First-principles data

Al<sub>4</sub>BP<sub>5</sub> in I-4m2 | r²SCAN | bulk modulus K: 99 GPa
DyNbO<sub>4</sub> in C2/c | r²SCAN | maximum local spin moment: 4.926 μB
Cr<sub>5</sub>Si in Cmmm, at 5 GPa | GGA-PBEsol (remark: doubtful) | DOS near E<sub>F</sub> (about ±0.2 eV): 0.706 states/eV per atom | spin polarisation near the Fermi level: -9.36 % | maximum local spin moment: 0.886 μB
C<sub>2</sub>Cl<sub>4</sub> in P2<sub>1</sub>/c, at 2 GPa | r2SCAN+D3(BJ) | calculated band gap: 3.66 eV
Sn<sub>2</sub>TiO<sub>4</sub> in P4<sub>2</sub>/mbc, -1.5% uniaxial strain along [110] | HSE06 | calculated lowest direct bandgap: 1.992 eV; vs measured: Sn2TiO4 (P42/mbc): optical gap 1.5 eV (roughly, the onset of the photovoltage, at an unstated temperature, by surface photovoltage spectroscopy, on a powder)
N in C2/m, at 1.5 GPa | HSE06+D3 (remark: doubtful: the cell may not be fully relaxed) | lattice constant a: 5.506 Å
Sc5Pt4Mg in P4/mmm | MACE-MPA-0 (machine-learned potential) (remark: without LO-TO splitting) | maximum zone-center phonon frequency (no LO-TO splitting): 249 cm-1
HfV<sub>2</sub>N in P4/nmm | r²SCAN | volume per atom: 12.7 A^3/atom
CsKCuBrCl<sub>6</sub> in P4<sub>2</sub>/mmc | MACE-MPA-0 (machine-learned potential) | highest phonon frequency at q = 0 for the cell used in the calculation: 347.4 cm-1 | total energy with respect to the I-4m2-ordered phase: 0.130 meV/atom
Cr3GaC2 in P63/mmc | AM05 | calculated band gap: 0.00 eV
SmRuGe in P4/nmm, on the lattice of SmFeGe | r²SCAN | DOS near E<sub>F</sub> (about ±0.2 eV): 1.494 states/eV per atom | spin polarisation near the Fermi level: 73.71 % | maximum local spin moment: 5.411 μB
Ni<sub>4</sub>Sn in R-3m | HSE06 | calculated band gap: 0.00 eV